Computed values

With HSE12s+SOC, we obtain for TaSi2 (Cmcm, No. 63) an average volume per atom of 14.8 Å3/atom. Experiment gives TaSi2 (P6422) a volume of 14.47 Å³/atom (diffraction).